We ran r2SCAN+rVV10 on gallium oxide (Ga2O3) (R3m) and found that its volume is 10.1 Å³/atom. Experiment gives Ga2O3 (C2/m) a volume of 10.44 Å³/atom (273 K, diffraction).
When Li2RhCu (R-3m) is calculated with r2SCAN, the volume is 12.9 Å³/atom.
When La2RhO2 (I4/mmm) is calculated with r2SCAN, the volume is 20.3 Å³/atom.
When KGaSn2O6 (C2/m) is calculated with r2SCAN, the volume is 14.1 Å³/atom.